First-principles data

At the DFT-PBEsol level, Pb2Nb2O7 [Fd-3m] (-2.4% biaxial strain in the (001) plane) shows an average volume per atom of 13.5 Å³ per atom.
At the DFT-PBEsol level, La₂TiBiO₆ [R3] (P = 2 GPa) shows an average volume per atom of 15.0 Å³ per atom.
According to DFT-PBEsol, spinel Co₂GeO₄ has an average volume per atom of 10.0 Å³ per atom.
At the PBE+D3(BJ) level, InB₅N₄P₂ [Amm2] (P = 4.5 GPa) shows an average volume per atom of 11.0 Å³ per atom.
According to PBE+U, Ba3MnNiO6 [C2/c] has an average volume per atom of 15.3 Å³ per atom.
At the DFT-PBEsol level, bcc Ru shows an average volume per atom of 13.8 Å³ per atom. Experimentally, Ru (P63/mmc) has a volume of 13.57 Å³/atom (diffraction).
According to DFT-PBE, Mn₃Ir₂Al₃ [P6̄m2] (+1% strain applied along the [0001] axis) has an average volume per atom of 15.4 Å³ per atom.
At the DFT (LDA) level, Ni [I4/mmm] shows an average volume per atom of 10.1 Å³ per atom. As measured, Ni (Fm-3m) has a volume of 10.94 Å³/atom (diffraction).
At the MACE-MPA-0 (machine-learned potential) level, Sr₃SnSe [P3m1] shows an average volume per atom of 39.7 Å³ per atom.
At the DFT (r2SCAN) level, cubic GeTiO₃ shows an average volume per atom of 11.5 Å³ per atom.
According to DFT (LDA), W₃Ag [Pm3̄m] has an average volume per atom of 15.3 Å³ per atom.
According to PET-OMat-S (machine-learned potential), FeNiB [Ima2] (+2.4% strain applied along the [010] axis) has an average volume per atom of 9.0 Å³ per atom.
At the DFT-PBE level, PdFe2 [Fmmm] shows an average volume per atom of 13.3 Å³ per atom.
At the vdW-DF-cx level, 1T-HfSe₂ shows an average volume per atom of 24.3 Å³ per atom.
At the r²SCAN+rVV10 level, Hf₂ZrSe₆ [P3̄m1] shows an average volume per atom of 25.4 Å³ per atom.
At the DFT-PBE level, RuNi [P3m1] shows an average volume per atom of 12.5 Å³ per atom.
According to DFT-PBEsol, Sn₃Si [R3m] has an average volume per atom of 31.0 Å³ per atom.
At the DFT-PBE level, MgZnSe₂ [P3m1] (under biaxial strain of +0.8% in the (0001) plane) shows an average volume per atom of 25.5 Å³ per atom.
According to SevenNet-0 (machine-learned potential), In2O3 [Pbcn] has an average volume per atom of 12.9 Å³ per atom. Experimentally, In2O3 (R-3c) has a volume of 12.61 Å³/atom (diffraction).
According to PET-MAD-S 1.6 (machine-learned potential), Ta₂NbCrN₄ [P3m1] has an average volume per atom of 12.2 Å³ per atom.
According to DFT-PBEsol, Cu₄OS [P4̄3m] has an average volume per atom of 15.5 Å³ per atom.
At the DFT-PBEsol level, Ba₂HfZrP₄ [P4mm] shows an average volume per atom of 27.6 Å³ per atom.
According to PET-OMat-S (machine-learned potential), BiFeO₃ [R3m] has an average volume per atom of 13.5 Å³ per atom. Experimentally, BiFeO3 (R3c) has a volume of 12.46 Å³/atom (298 K, diffraction).
At the SevenNet-0 (machine-learned potential) level, Ba2LaAsO6 [Fm-3m] shows an average volume per atom of 15.3 Å³ per atom.